Simulation summary

crystal & symmetry & case & theory & result & expt. \\
\hline
thulium oxysulfide & P$\bar{3}$m1, No. 164 & - & LDA (VWN) & density of states within about 0.2 eV of the Fermi level 4.225 states/eV per atom; spin polarisation near the Fermi level -98.77 %; largest spin moment on one atom 1.755 μB & - \\
WTi2Ge3 & Amm2 & - & PBEsol & density of states within about 0.2 eV of the Fermi level 0.508 states/eV per atom & - \\
Co$_{3}$CuTi$_{2}$ & P3m1, No. 156 & at p = 4.5 GPa & GAM & density of states within about 0.2 eV of the Fermi level 1.289 states/eV per atom; spin polarisation near the Fermi level -53.91 %; largest spin moment on one atom 1.757 μB & - \\
Nb$_{4}$Ru$_{5}$Al & P4/mmm, No. 123 & at the lattice parameters of Mo$_{4}$Ru$_{5}$Al & r2SCAN & density of states within about 0.2 eV of the Fermi level 1.023 states/eV per atom & - \\
Mn3Ge & P63/mmc & at 12 GPa & PBEsol & density of states within about 0.2 eV of the Fermi level 1.312 states/eV per atom; spin polarisation near the Fermi level 54.49 %; largest spin moment on one atom 1.333 μB & Mn3Ge (P63/mmc): ordered moment = 2.2 μB (for Mn, give or take 0.1, at 10 K, by polarised neutron diffraction, on a single crystal) \\
ruthenium diselenide & P$\bar{3}$m1, No. 164 & - & r²SCAN+D3(BJ) & density of states within about 0.2 eV of the Fermi level 1.206 states/eV per atom; mean Fermi velocity 2.894 10⁵ m/s; shear modulus (Hill average) 19.17 GPa; Young's modulus (Hill average) 52.33 GPa; energy relative to the pyrite structure 345.9 meV/atom; Poisson's ratio (Hill average) 0.365 & - \\
Nb2ZrS4Te2 & P-3m1 & - & HSE06 & density of states within about 0.2 eV of the Fermi level 0.474 states/eV per atom & - \\
h-ZrRuAs & - & - & AM05 & density of states within about 0.2 eV of the Fermi level 0.642 states/eV per atom & - \\
UCoGa & P$\bar{6}$2m, No. 189 & biaxial ε$_{∥}$ = +0.8%, (0001) plane & PBEsol & density of states within about 0.2 eV of the Fermi level 1.433 states/eV per atom; spin polarisation near the Fermi level 51.83 %; largest spin moment on one atom 1.070 μB; energy relative to the unstrained cell 1.191 meV/atom; mean in-plane stress, positive in tension 1.334 GPa & - \\
MnP-type MoAs & Pnma & +6.75% shear strain between [001] and [010] & PBEsol & density of states within about 0.2 eV of the Fermi level 0.589 states/eV per atom; energy relative to the unstrained cell 15.45 meV/atom; shear stress 4.401 GPa & - \\
TiSe2 & R-3m & - & HSE06+D3(BJ) & density of states within about 0.2 eV of the Fermi level 0.094 states/eV per atom & - \\
PuIr3B2 & P6/mmm & - & HSE06 & density of states within about 0.2 eV of the Fermi level 0.238 states/eV per atom; spin polarisation near the Fermi level 39.14 %; largest spin moment on one atom 4.989 μB & - \\
Ti$_{5}$Al$_{3}$ & Cmmm, No. 65 & - & HISS+SOC & density of states within about 0.2 eV of the Fermi level 0.608 states/eV per atom & - \\
La4MnPdN4 & Cmmm & - & r²SCAN-L & density of states within about 0.2 eV of the Fermi level 0.219 states/eV per atom; spin polarisation near the Fermi level -23.28 %; largest spin moment on one atom 3.390 μB & - \\
Hf$_{5}$C$_{4}$O & R$\bar{3}$m, No. 166 & - & r²SCAN+D3(BJ) & density of states within about 0.2 eV of the Fermi level 0.263 states/eV per atom & - \\
Pt2ZnGe2 & P-3m1 & at 8 GPa & mTASK & density of states within about 0.2 eV of the Fermi level 0.340 states/eV per atom & - \\